Simulation summary

GGA-PBEsol gives MgSr₃O in Pm3̄m, cubic a formation energy of -1.1 eV/atom.

GGA-PBEsol predicts that Ti₃TaC₄ in Pm3̄m, cubic has a formation energy of -0.9 eV/atom.

When Li2PtO3 (C2/m) is measured, the band gap is 2.3 eV (UV-visible reflectance). HLE16 gives Li₂PtO₃ (lithium platinate) in C2/m, monoclinic a calculated band gap of 2.0 eV.

GGA-PBEsol predicts that ZnLa2SiO6 in R-3 has a volume of 11 Å³/atom.